Computed values

Q: What does PBE give for VCoSe4 [Cmmm] (at a pressure of 5 GPa)?
A: The DOS within ~0.2 eV of EF is 0.692 states/eV per atom.

Q: What does PBEsol give for TaLuO4 [Imm2] (remark: doubtful)?
A: The harmonic mean of the directional hole effective masses is 1.250 m₀.

Q: What does PBE+D3(BJ) give for ZrTe2O8 [P-3m1]?
A: The cell volume per atom is 17.2 Å³ per atom.

Task: estimate the r²SCAN result for Ni2P [P-62m] (-3.6% uniaxial strain along [0001], other dimensions held).
Answer: DOS within ~0.2 eV of EF 0.522 states/eV per atom and σ_uniaxial (tensile > 0) -10.22 GPa

Task: estimate the GLLB-SC result for chalcostibite-type CuSbSe2.
Answer: harmonic mean of the directional hole effective masses 1.084 m₀

Task: estimate the Tersoff (force field) result for Si (at a pressure of 3 GPa).
Answer: cell volume per atom 19.5 Å³ per atom
Measurements on Si (Fd-3m) at ambient pressure find a volume of 20.02 Å³/atom (298 K, diffraction).

Task: estimate the PET-OMat-S (machine-learned potential) result for Fe3CoPdNi7 [Pmm2].
Answer: cell volume per atom 11.4 Å³ per atom

Q: What does MACE-MPA-0+D3(BJ) (machine-learned potential) give for PtS2 [P-3m1] (uniaxially strained by -1% along [11-20]) (remark: doubtful: it relaxed to a cell whose proportions differ from the given one's by over 8%; without LO-TO splitting)?
A: The highest Γ-point phonon frequency is 326 cm⁻¹.
Experimentally, PtS2 (P-3m1) has a highest zone-centre phonon of 343 cm⁻¹ (film, Raman).

Task: estimate the PBEsol result for Zn3CdSTe3 [Pmm2].
Answer: computed band gap 0.45 eV

Q: What does rev-vdW-DF2 give for GeSnO2 [P4mm]?
A: The E_form is -1.32 eV/atom.

Task: estimate the PBEsol result for wurtzite AlSb.
Answer: unit cell dimension a 4.339 Å, unit-cell parameter c 7.144 Å, density 4.241 g/cm³, average nearest-neighbor distance 2.662 Å and minimum distance from Al to any other atom 2.662 Å
When AlSb (F-43m) is measured, the density is 4.26 g/cm³ (300 K).

Q: What does PBEsol give for In2AgLiTe4 [I-4]?
A: The electron effective mass m* is 0.10 m₀.

Q: What does PBEsol give for ZrSnO3 [R3m]?
A: The electron effective mass m* is 0.41 m₀.

Task: estimate the PBEsol result for LiInO [P4/mmm].
Answer: cell volume per atom 13.2 Å³ per atom

Q: What does PET-OMAD-S (machine-learned potential) give for Pt6AgZn [P4/mmm]?
A: The bulk modulus K is 223 GPa.

Q: What does SevenNet-0 (machine-learned potential) give for SnSi5Ge6 [Pmm2] (uniaxially strained by -0.75% along [010])?
A: The E_strain is 0.277 meV per atom and the σ_uniaxial (tensile > 0) is -0.521 GPa.